DFT results

r2SCAN predicts that monoclinic Cd3Mg2O6Zn (Cm, #8) has a volume per atom of 14.0 Å³ per atom.

LDA gives Pb5S3Se2 (C2/m) a calculated maximum bandgap in the neighbourhood of the Fermi energy of 0.360 eV and a calculated occupied-unoccupied gap of 0.360 eV.

WC gives the tetragonal Al2NiTa (100) surface (I-4m2, #119) (t_film = 9.4 Å) (remark: doubtful: it includes the strain energy of another functional's geometry) a γ_surf of 2.00 J/m^2.

Measurements on CrSbS3 (Pnma) find an ordered moment of 2.37 μB (for Cr, neutron powder diffraction). LDA gives trigonal CrSbS3 (chromium antimony trisulfide) (P3m1, #156) an electronic density of states near the Fermi level (within about 0.2 eV) of 0.465 states/eV per atom, a spin polarization near the Fermi level of 77.77 % and a maximum site-projected spin moment of 2.639 μB.

WC predicts that the (100) surface of Al2PAs (Pmn21) (3.9 Å film) (remark: doubtful: it includes the strain energy of another functional's geometry) has a γ_surf of 0.73 J/m^2.

Measurements on bulk MoN (phase not stated) find a band gap of 0 eV (a metal, no gap). r2SCAN+D3(BJ)-ATM gives the (10-10) facet of hexagonal MoN (molybdenum mononitride) (P6_3/mmc, #194) (t_film = 7.4 Å) a calculated E_gap of 0.00 eV.

r2SCAN predicts that LaZn3O4 (P-43m) has a calculated E_gap of 0.00 eV.

PBE gives the monoclinic ordered Hf0.5Zr0.5O2 (010) surface (P2_1/m, #11) (t_film = 5.4 Å) (remark: doubtful: it includes the strain energy of another functional's geometry) a γ_surf of 1.49 J/m^2.